First-principles data

According to r2SCAN, the (0001) surface of Hf13C8P3S3 (P3m1) has a surface energy of 0.04 J/m2. At the r2SCAN+U level, Mg3Mn3V4O16 (R32) shows a density of 3.89 g/cm³ and an energy above competing phases of 12 meV/atom. According to r2SCAN+U, W(AsO3)(AsO4) (C2) has a density of 5.06 g/cm³ and an energy above competing phases of 85 meV/atom. At the r2SCAN level, RhTe (P63/mmc) shows a density of 9.58 g/cm³, an energy above competing phases of 54 meV/atom, a cohesive energy of 4.20 eV/atom and a states at Fermi level of 0.58 per eV per atom. According to r2SCAN+rVV10, the (010) surface plane of CdAl2SiP4 (Pmn21) has an ionization potential of 5.92 eV. At the a search for hops corrected in HSE06 (with a learned potential, which alone relaxed some or all structures) level, NaBiNiWO6 (P21) (ion: O, by: vacancy, directions: 1) (remark: here with no correction for the supercell's size) shows a migration barrier for O by vacancies along the easiest path, by HSE06 of 0.78 eV. At the r2SCAN level, Sr20Ge11 (Amm2) shows a formation energy of -0.62 eV/atom. According to r2SCAN, WNi10Cu6Al (Pmm2) has a density of 9.75 g/cm³, an energy above competing phases of 62 meV/atom, a cohesive energy of 4.58 eV/atom and a states at Fermi level of 0.67 per eV per atom. At the r2SCAN level, CoTaTe2 (P21/c) shows a shear modulus of 16 GPa and a Young's modulus of 41 GPa. At the r2SCAN+rVV10 level, Ir8As8Te3Se5 (P1) shows a density of 10.75 g/cm³, an energy above competing phases of 50 meV/atom and a cohesive energy of 4.94 eV/atom. According to r2SCAN, SnTa2O6 (P-1) has a calculated band gap of 3.08 eV. According to HSE06, Li11InMo6O24 (P1) has a formation energy of -2.12 eV/atom. At the HSE06 level, ordered GaTe0.25S0.75 (P63/mmc) shows a formation energy of -0.66 eV/atom. At the PBEsol level, the (110) surface plane of Ag2Mg2AlV3O12 (Cc) (remark: may be polar) shows a surface energy of 0.76 J/m2. At the r2SCAN+rVV10 level, Rb2AgTbCl6 (Fm-3m) (remark: 4f moments left out) shows a magnetic moment of 0.00 μB/atom. When ScVO4 (I41/amd) is measured, the density is 3600 kg/m³. At the r2SCAN+rVV10 level, ScVO4 (C2/c) shows a density of 4.35 g/cm³, an energy above competing phases of 28 meV/atom and a cohesive energy of 6.56 eV/atom. According to r2SCAN, Mg2Ni9O13 (Cm) has a formation energy of -1.38 eV/atom. According to the study of doping limits (r2SCAN, against HSE06's band edges), HgZn2S3 (Fdd2) has a n-type doping limit below the conduction-band bottom of 0.08 eV, a p-type doping limit above the valence-band top of -0.08 eV and a lower doping limit of -0.08 eV. At the r2SCAN level, the (101) surface of Rh8CdZn7Sb8 (Immm) (remark: on the Rh side of (101), next to Rh) shows a barrier to splitting adsorbed H2 in r2SCAN of 0.13 eV, an energy of H2's fragments side by side in r2SCAN of -0.40 eV and a transition-state energy for splitting H2 in r2SCAN of -0.39 eV. According to r2SCAN with independent particles and HSE06's gap, Ru11TcO47Br (P1) (gap: HSE06, wavelength: 589, thickness: 500) has a spread of the onset of absorption between polarisations of 0.12 eV, an absorption coefficient at 589 nm of 0.00 per μm, a limiting solar efficiency of a film 500 nm thick of 4.8 %, an electronic permittivity by independent particles of 5.21 and a Abbe number of 8.4. At the r2SCAN level, ScPtAl (P-62m) shows a magnetic moment of 0.00 μB/atom. At the r2SCAN level, Ti10Hg7N6 (R3m) (species: Hg, start: crystal) shows a mass that it can give off as Hg of 71.4 %. According to r2SCAN, CaF2-type PtGa2 has a shear modulus of 24 GPa and a Young's modulus of 69 GPa. At the a learned potential, on slabs that it relaxed and DFT didn't level, orthorhombic SrCuO2 shows a mean surface energy of the equilibrium shape, from slabs that a learned potential relaxed and DFT didn't of 0.89 J/m², a share of the equilibrium shape on its main form of face, from slabs that a learned potential relaxed and DFT didn't of 50 %, a flatness of the equilibrium shape, from slabs that a learned potential relaxed and DFT didn't of 1, an elongation of the equilibrium shape, from slabs that a learned potential relaxed and DFT didn't of 1.11 and a sphericity of the equilibrium shape, from slabs that a learned potential relaxed and DFT didn't of 0.87. Experiment gives Ca2BN2H (Pnma) a volume of 14.04 Å³/atom (diffraction). At the r2SCAN0 level, Ca2BN2H (I4/mmm) shows a volume of 12.4 Å³/atom. At the r2SCAN level, Hf2Zr2Tl2C3 (P-3m1) (ISPIN = 1) shows a volume of 16.7 Å³/atom. At the r2SCAN level, Ni3RhPt2 (P2/m) shows a density of 14.30 g/cm³, an energy above competing phases of 26 meV/atom, a cohesive energy of 5.20 eV/atom and a states at Fermi level of 0.94 per eV per atom. According to r2SCAN, the (001) surface of Ga5IrSi3O15 (P21/m) has a surface energy of 0.58 J/m2. At the r2SCAN level, the (331) surface plane of Y2AgGa (Fm-3m) shows a work function of 3.30 eV. At the r2SCAN level, RhAuPb2 (P-3m1) shows a density of 13.05 g/cm³, an energy above competing phases of 31 meV/atom, a cohesive energy of 3.73 eV/atom and a states at Fermi level of 0.57 per eV per atom. At the r2SCAN level, PaFeRu2 (I4/mmm) shows a volume of 16.1 Å³/atom. According to r2SCAN+D4, PtTe4 (P4/nbm) has a volume of 27.9 Å³/atom.